Crystal  Space group  System  Method  Remark  Result  observed
ordered In0.5Al0.5S  C2/m, monoclinic  I incorporated on the S sublattice (I_S) (2-fold site), 1 in 16  DFT (r2SCAN)  -  DOS near E_F (about ±0.4 eV) 0.053 states/eV per atom  -
Ba2ScTaO6  P4/mmm  -  HISS  -  calculated maximum gap around the Fermi energy 5.224 eV; calculated electronic gap between occupied and empty levels 5.224 eV  Ba2ScTaO6 (Fm-3m): band gap 4.66 eV (powder, diffuse reflectance)
Mn6Co5Ni  Immm, orthorhombic  -  DFT (r2SCAN)  -  formation energy -0.19 eV per atom  -
Mg5Sc3  Cmmm, orthorhombic  Nb incorporated on the Sc sublattice (Nb_Sc) (14-fold site), 1 in 12  HSE03  -  DOS near E_F (about ±0.4 eV) 0.670 states/eV per atom  -
Pd2SnSe3  P-3m1, trigonal  -  OFR2  -  DOS near E_F (about ±0.4 eV) 0.504 states/eV per atom  -
Hf2Ti2GeSi7  C2, monoclinic  As incorporated on the Ge sublattice (As_Ge), 1 in 4  DFT (r2SCAN)  -  substitution energy E_sub -0.44 eV  -
TiNiCu2  -  (001) film, about 10 Å thick ({001} on the underlying tetragonal axes), with Co for the outermost Cu  DFT (PBEsol)  -  work function Φ 4.43 eV  -
MgCo6AsP3  P-6m2, hexagonal  -  PBEsol+DMFT  -  max. long-lived d moment (PM state) 0.188 μB; maximum equal-time d-shell moment 1.380 μB  -
Sr2PdNi3Sn4  P-4m2  neutral Ni-on-Sn antisite (site 3 of 3), 30-atom cell, from the pure elements  AM05  doubtful: it includes the strain energy of another functional's geometry  ΔE_f 2.17 eV  -
(11-20)-oriented La2CoSi surface  R3m, rhombohedral  6.1 Å film  hybrid DFT (HSE06)  doubtful: it includes the strain energy of another functional's geometry  surface energy per unit area 0.96 J/m^2  -
W3SiO8  C222, orthorhombic  -  DFT (PBEsol)  -  average distance between Si and its 6 nearest neighbours 1.792 Å  -
HfZrGe2As2  P4mm, tetragonal  neutral interstitial Xe atom (Xe_i), 24-atom cell, from the pure elements  SCAN+rVV10  doubtful: it includes the strain energy of another functional's geometry  ΔE_f 7.87 eV  -